{"compound": "CdYb", "space_group": "Pm-3m", "method": "phonons alone in r2SCAN, at 300 K", "electron mean free path λ at 300 K (r2SCAN) [nm]": 11.3}
{"compound": "LuHgIn2", "space_group": "P4/mmm", "method": "r2SCAN", "mass density [g/cm³]": 10.89, "ΔE vs. competing phases [meV per atom]": -8, "cohesive energy [eV per atom]": 2.79, "electronic DOS g(EF) [per eV per atom]": 0.30}
{"compound": "NH4GaF4", "space_group": "I-4c2", "method": "r2SCAN+D4", "net magnetization [Bohr magnetons per atom]": 0.00}
{"compound": "ZrNa2Se3", "space_group": "C2/m", "method": "r2SCAN+rVV10", "net magnetization [Bohr magnetons per atom]": 0.00}
{"compound": "sodium nitrite", "space_group": "Imm2", "method": "r2SCAN, of the electrons alone, at long wavelengths", "optical index n": 1.479, "optical anisotropy Δn": 0.289, "observed": "refractive index 1.651 (single crystal, greatest principal value, typical value)"}
{"compound": "Ta3MgH4", "space_group": "P2/m", "method": "r2SCAN", "E_form [eV per atom]": -0.12}
{"compound": "Cd4KAs3", "space_group": "R-3m", "method": "r2SCAN+rVV10", "E_form [eV per atom]": -0.34}
{"compound": "Ni2Ca3Ge3", "space_group": "Cmcm", "method": "r2SCAN", "transport spin polarisation Pt (negative for minority spin) [%]": 0.0, "smallest principal value of the plasma frequency tensor [eV]": 2.55, "largest principal plasma frequency [eV]": 4.57, "ρ0λ [10⁻¹⁶ Ω m²]": 17.4, "resistivity–mean free path product along the most favorable axis [10⁻¹⁶ Ω m²]": 10.3, "ρλ figure of merit along the least favorable axis [10⁻¹⁶ Ω m²]": 27.6}
{"compound": "In2Cd2Ag4Pd", "space_group": "Fmmm", "method": "r2SCAN", "average C_abs/V of a small sphere in water (λ = 700–1350 nm) [μm² per μm³]": 2.6, "average C_abs/V of a small sphere in water (λ = 400–700 nm) [μm² per μm³]": 18.5}
{"compound": "Fe2CaP2", "space_group": "I4/mmm", "method": "r2SCAN", "cell volume per atom [Å3/atom]": 16.0, "observed": "volume 14.84 Å³/atom (diffraction)"}
{"compound": "AgLa2SBr5", "space_group": "Cm", "method": "DD-r2SCANH with spin-orbit coupling", "DD-r2SCANH minimum direct gap minus fundamental gap [eV]": 0.17}
{"compound": "RuTh3", "space_group": "Cmcm", "method": "PBEsol", "E_form [eV per atom]": -0.29}
{"compound": "Sr2RhSbO6", "space_group": "R-3", "method": "HSE06", "calculated band gap Eg [eV]": 2.00}
{"compound": "Li3CoF5", "space_group": "P21", "method": "r2SCAN+U", "net magnetization [Bohr magnetons per atom]": 0.00}
{"compound": "C14 YOs2", "space_group": "P63/mmc", "method": "r2SCAN", "mass density [g/cm³]": 14.54, "ΔE vs. competing phases [meV per atom]": -212, "cohesive energy [eV per atom]": 7.12, "electronic DOS g(EF) [per eV per atom]": 1.00}
{"compound": "SrBa2O2", "space_group": "Cmcm", "method": "r2SCAN", "net magnetization [Bohr magnetons per atom]": 0.00}